First-principles data

Within r2SCAN, NiAs-type PtSn [P63/mmc] (-3.6% biaxial strain in the (0001) plane) is found to have a volume per atom of 19.4 Å³/atom. Experimentally, unstrained PtSn (P63/mmc) has a volume of 19.78 Å³/atom (diffraction). BN [F-43m, cubic] (at 6 GPa) was studied in non-SCC DFTB (tight binding), where its volume per atom equals 6.2 Å³/atom. In the lab, BN (F-43m) at ambient pressure shows a volume of 5.91 Å³/atom (diffraction). Within PBEsol, AlBAs2 [P-4m2, tetragonal] (+1% uniaxial strain along [100]) is found to have a volume per atom of 18.1 Å³/atom. HfTaNb2N4 [P4mm, tetragonal] was studied in r2SCAN, where its volume per atom equals 10.9 Å³/atom.